1. CuKH2O2 (C2, monoclinic): PW91 volume 14.9 Å3/atom
2. willemite-II Si3N4 (I-43d), +3% uniaxial strain along [001]: non-SCC DFTB (tight binding) volume 9.6 Å3/atom; vs measured: unstrained Si3N4 (P63/m): volume 10.40 Å³/atom (295 K, diffraction)
3. M'-type TaYO4, (001)-plane biaxial strain: -2.25%: DFT (PBEsol) volume 11.8 Å3/atom; vs measured: unstrained TaYO4 (P2/c): volume 12.25 Å³/atom (diffraction)
4. Al2CoIr (Fm-3m, cubic): DFT (PBE) volume 12.8 Å3/atom
5. PtSn3S6Se2 (Cm, monoclinic): r²SCAN+D3(BJ) volume 22.7 Å3/atom
6. HfZrO4 (P-4m2), +1.5% biaxial strain in the (001) plane: DFT-LDA volume 10.9 Å3/atom
7. ZnMn (Pm-3m, cubic), (110)-plane biaxial strain: +2%: PET-OMat-S (machine-learned potential) volume 14.1 Å3/atom; vs measured: unstrained ZnMn (Pm-3m): volume 14.47 Å³/atom (diffraction)
8. AuCu3-type In3Sc, under uniaxial strain of -2.4% in the [111] direction: DFT (PBEsol) volume 21.9 Å3/atom; vs measured: unstrained In3Sc (Pm-3m): volume 22.18 Å³/atom (diffraction)
9. MoTi2N3 (P-3m1, trigonal), external pressure of 1.5 GPa: SevenNet-0 (machine-learned potential) volume 9.7 Å3/atom
10. ordered Sn0.125Si0.875 (R3m, rhombohedral): PET-OMat-S (machine-learned potential) volume 22.1 Å3/atom
11. Co3Rh (R-3m, rhombohedral): DFT (PBEsol) volume 11.4 Å3/atom
12. Sn2TiS2Se4 (P3m1, trigonal), under uniaxial strain of -1% in the [11-20] direction: CHGNet 0.3.0+D3(BJ) (machine-learned potential) volume 22.3 Å3/atom